With r2SCAN+D3(BJ), we obtain for In3PAs2 in Pmm2, No. 25 (remark: doubtful: it includes the strain energy of another functional's geometry) a formation energy from the elements of -0.36 eV atom⁻¹.

With vdW-DF2, we obtain for GeBi3GaTe7 in P3m1, No. 156 (remark: doubtful: it includes the strain energy of another functional's geometry) a formation energy from the elements of -0.13 eV atom⁻¹.

Calculations on ordered Hf0.5Zr0.25Ti0.25N in Cmmm, No. 65 with DFT (PBEsol) yield a formation energy from the elements of -1.89 eV atom⁻¹.

Calculations on delta-VN with PW91 yield a formation energy from the elements of -1.02 eV atom⁻¹. When it is measured, the formation enthalpy is -218 kJ/mol (face centred cubic).

Calculations on VNCl in Cmmm, No. 65 with PET-OMat-S (machine-learned potential) yield a formation energy from the elements of -0.66 eV atom⁻¹.

With r2SCAN meta-GGA, we obtain for Cu2ZnSnS4 in I-42m, No. 121 a formation energy from the elements of -0.58 eV atom⁻¹. In the lab, Cu2ZnSnS4 (I-4) shows a formation enthalpy of -467.6 kJ/mol.

Calculations on HfZrIrP in Pm, No. 6 with DFT-LDA yield a formation energy from the elements of -1.12 eV atom⁻¹.

Calculations on ordered ZrW0.5Mo0.5N2 in Cm, No. 8 with WC (remark: doubtful: it includes the strain energy of another functional's geometry) yield a formation energy from the elements of -1.04 eV atom⁻¹.

With RPBE, we obtain for TiO2-II (remark: doubtful: it includes the strain energy of another functional's geometry) a formation energy from the elements of -2.79 eV atom⁻¹. As measured, TiO2 (phase not stated) has a formation enthalpy of -938.7 kJ/mol, or -3.243 eV/atom (298 K).

With optB86b-vdW, we obtain for HfSi2CGe2 in Imm2 (remark: doubtful: it includes the strain energy of another functional's geometry) a formation energy from the elements of 0.13 eV atom⁻¹.

Calculations on C14 YRu2 with AM05 (remark: doubtful: it includes the strain energy of another functional's geometry) yield a formation energy from the elements of -0.23 eV atom⁻¹.

With DFT (PBE), we obtain for AgGaTi2O6 in P4/mmm, No. 123 (remark: doubtful: it includes the strain energy of another functional's geometry) a formation energy from the elements of -1.85 eV atom⁻¹.

With WC, we obtain for scotlandite (PbSO3) (remark: doubtful: it includes the strain energy of another functional's geometry) a formation energy from the elements of -1.33 eV atom⁻¹. In the lab, PbSO3 (phase not stated) shows a formation enthalpy of -669.9 kJ/mol (298 K).

With revPBE, we obtain for IrPt2PdSi4 in Pm, No. 6 (remark: doubtful: it includes the strain energy of another functional's geometry) a formation energy from the elements of -0.61 eV atom⁻¹.

With r2SCAN meta-GGA, we obtain for Cd3S2Se in P31m, No. 157 (remark: doubtful: it includes the strain energy of another functional's geometry) a formation energy from the elements of -0.77 eV atom⁻¹.

Calculations on SnCd3Zn4O8 in Cm, No. 8 with RPBE (remark: doubtful: it includes the strain energy of another functional's geometry) yield a formation energy from the elements of -1.13 eV atom⁻¹.

With revTPSS, we obtain for In2O2Te in I4/mmm, No. 139 (remark: doubtful: it includes the strain energy of another functional's geometry) a formation energy from the elements of -0.94 eV atom⁻¹.

Calculations on WSTe in P-6m2, No. 187 with DFT-LDA (remark: doubtful: it includes the strain energy of another functional's geometry) yield a formation energy from the elements of -0.50 eV atom⁻¹.

With PET-OMat-S (machine-learned potential), we obtain for ordered Cd0.5Hg0.5S0.5Te0.5 in P3m1, No. 156 a formation energy from the elements of -0.28 eV atom⁻¹.

With DFT (PBE), we obtain for Fe6GaBi in P-6m2, No. 187 a formation energy from the elements of 0.16 eV atom⁻¹.

Calculations on MgF2 in Imma, No. 74 (starting space group Imma) with PET-MAD-S 1.6+D3(BJ) (machine-learned potential) yield a formation energy from the elements of -3.69 eV atom⁻¹. In the lab, MgF2 (P42/mnm) shows a formation enthalpy of -1123.4 kJ/mol (298 K).

With WC, we obtain for YPtAl in P-62m, No. 189 a formation energy from the elements of -1.14 eV atom⁻¹.

With PET-OMat-S (machine-learned potential), we obtain for Cu2FeSnSe4 in I-42m (remark: not the ground state) a formation energy from the elements of -0.24 eV atom⁻¹. Measurements on Cu2FeSnSe4 (I-42m) find a formation enthalpy of -254 kJ/mol (298.15 K, calorimetry of direct synthesis from the elements).

With PET-OMAD-S (machine-learned potential), we obtain for a two-dimensional (2D) nanosheet of BiSb3Te6 a formation energy from the elements of -0.12 eV atom⁻¹.